AcZn2PN4 (I-42m) / r2SCAN / static dielectric constant 16
tetragonal YOF (P4/nmm), +3% shear strain between [110] and [001] / PBEsol (remark: doubtful: the differences between the cells may be largely numerical noise or rounding) / static dielectric constant 15
LaCu2Zn2 (I4/mmm) / PBEsol / elastic constant C33 106.3 GPa / elastic constant C44 45.67 GPa / Poisson's ratio (Hill average) 0.401 / longitudinal speed of sound in a polycrystal 4.079 km/s / transverse speed of sound in a polycrystal 1.662 km/s / elastic Debye temperature 216.4 K
NaCl-type BrTl / AFQMC / volume 37 Å³ per atom; vs expt.: BrTl (Pm-3m): volume 31.52 Å³/atom (diffraction)
B20 CoSi (No. 198), -1.5% uniaxial deformation along [111] / MACE-MPA-0 (machine-learned potential) / volume 11 Å³ per atom
K2Na2OSe (No. 99), (100) biaxial strain, ε∥ = +1.6%, ε⊥ = 0 / r2SCAN (remark: without LO-TO splitting) / highest zone-center phonon 254 cm⁻¹
Al2CuLaZn (No. 119) / HSE06 (remark: without LO-TO splitting) / highest zone-center phonon 338 cm⁻¹
MgCdGe2As4 (I-4) / PBEsol / bulk modulus 59 GPa
La4PbRh4Si3 (No. 107), at the lattice parameters of Y4Rh4PbSi3 / OFR2 / density of states within about 0.4 eV of the Fermi level 0.836 states/eV per atom
In3GaNSb3 (Pm) / r2SCAN / density of states within about 0.2 eV of the Fermi level 0.268 states/eV per atom
Pd8Zn (No. 139) / PBEsol / density of states within about 0.2 eV of the Fermi level 1.238 states/eV per atom / shear modulus (Hill average) 60.74 GPa / Young's modulus (Hill average) 165.2 GPa / elastic constant C11 300.0 GPa / elastic constant C12 117.3 GPa / elastic constant C13 173.8 GPa
Se6Sn2Zr (No. 12) / optB88-vdW / formation energy -0.6 eV per atom
CuGa2AsSe2 (I-4m2) / r²SCAN+D3(BJ) / volume 22 Å³ per atom
Au2Ba4O4S4Sr (No. 71) / LDA / volume 21 Å³ per atom
Al3Ru4Ta (No. 47) / PBEsol / volume 14 Å³ per atom
ordered In0.2Al0.8Sb0.2As0.8 (No. 160), -1% biaxial strain parallel to (11-20) / r2SCAN / lowest optical phonon at the zone centre (negative if imaginary) 39.28 cm⁻¹